PBE+U predicts that Eu2MgB2O6 in R-3m has a volume of 11.7 Å³/atom.
PET-OMat-S (machine-learned potential) gives hafnium zirconate in Cmmm, orthorhombic (uniaxially strained by -0.8% along [001]) a volume of 12.9 Å³/atom.
PBE+U gives copper monoselenide in P42/mmc, tetragonal a density of states within about 0.2 eV of the Fermi level of 0.359 states/eV per atom and a mean Fermi velocity of 7.857 10⁵ m/s.
DFT-PBE gives TiNbO4 in Cmmm, orthorhombic a volume of 11.3 Å³/atom.
DFT-HSE06 predicts that LiNbO3 in Amm2 has a calculated smallest direct gap of 4.760 eV. Measurements on LiNbO3 (R3c) find a smallest direct gap of 4.12 eV (optical absorption).
DFT-PBEsol gives Hf3ZrSe8 in Amm2 (-1% biaxial strain in the (001) plane) a lattice constant a of 4.525 Å, a lattice constant b of 9.026 Å, a lattice constant c of 13.35 Å, a density of 7.665 g/cm³, a mean distance to the nearest neighbour of 2.638 Å and a shortest distance from Se to its first shell of neighbours of 2.632 Å.
PBE+D4 gives Al2B2N3As in R3m (at 1 GPa) a calculated band gap of 0.00 eV.
TPSS gives Rb2AgBiCl6 in Fm-3m a volume of 32.0 Å³/atom.
DFT-PBE predicts that CuAu-ordered AlInAs2 in P-4m2 has a volume of 26.6 Å³/atom.
DFT-PBE gives Al2PSb in P3m1, trigonal (cell parameters taken from Al2AsSb) a mean distance to the nearest neighbour of 2.515 Å and a mean distance from the P site to its 4 nearest neighbours of 2.512 Å.
DFT-r2SCAN gives B2 AuMn ((111)-plane biaxial strain: -3%) a density of states within about 0.4 eV of the Fermi level of 0.433 states/eV per atom and a largest spin moment on one atom of 4.131 μB. In the lab, unstrained AuMn (body-centred tetragonal, c/a < 1, P4/mmm) shows an ordered moment of 4.2 μB (for Mn).
DFT (LDA) gives InSc2N3 in P-3m1, trigonal a lowest optical phonon at the zone centre (negative if imaginary) of 123.3 cm⁻¹ and a mean electronic relative permittivity of 9.502.
EAM (force field) gives TiMo in Cmmm (+1.12% shear strain between [100] and [010]) (remark: doubtful: it relaxed to a cell whose proportions differ from the given one's by over 8%; without LO-TO splitting) a highest zone-center phonon frequency of 294 cm-1.
DFT-PBEsol predicts that HfSi2CGe2 in Imm2 has a formation energy of 0.12 eV/atom.
DFT-PBEsol predicts that LaCoO3 in Imma has a net magnetic moment of 0.28 μB/atom. Experimentally, LaCoO3 (phase not stated) has a saturation moment per atom of 0.12 μB (10 K, tensile-strained epitaxial film on LSAT(110), magnetization curve).
vdW-DF-cx predicts that Al2Sc5P7 in C2/m, monoclinic has a density of states within about 0.4 eV of the Fermi level of 0.164 states/eV per atom.
GFN1-xTB (tight binding) gives a sheet of ZrSSe a lowest optical phonon at the zone centre (negative if imaginary) of 120.8 cm⁻¹.
DFT-PBEsol predicts that Cu2ScPS2 in I4/mmm, tetragonal (cell parameters taken from YCu2PS2) has a density of states within about 0.2 eV of the Fermi level of 0.831 states/eV per atom.
HSEsol gives Ga2AlBN4 in Cm a calculated smallest direct gap of 4.098 eV.
WC predicts that AlGa2NAs2 in P3m1, trigonal has a calculated band gap of 0.00 eV.
GFN1-xTB (tight binding) predicts that ZrSi2N4 in Pm (+2% uniaxial strain along [100], other dimensions held) has a calculated band gap of 1.30 eV.
DFT-PBEsol gives MnPt4Ni3 in P4mm a density of 16.03 g/cm³, a mean distance to the nearest neighbour of 2.572 Å, a lattice constant a of 3.764 Å, a lattice constant c of 7.397 Å and a mean distance from the Mn site to its 12 nearest neighbours of 2.654 Å.
MACE-MPA-0+D3(BJ) (machine-learned potential) gives tantalum(V) oxide in C2/m, monoclinic (C2 before optimization) a volume of 13.6 Å³/atom. When Ta2O5 (Pmmm) is measured, the volume is 12.73 Å³/atom (diffraction).
DFT-PBE gives NbV2IrO8 in C2/m, monoclinic a mean distance from the Ir site to its 6 nearest neighbours of 2.044 Å.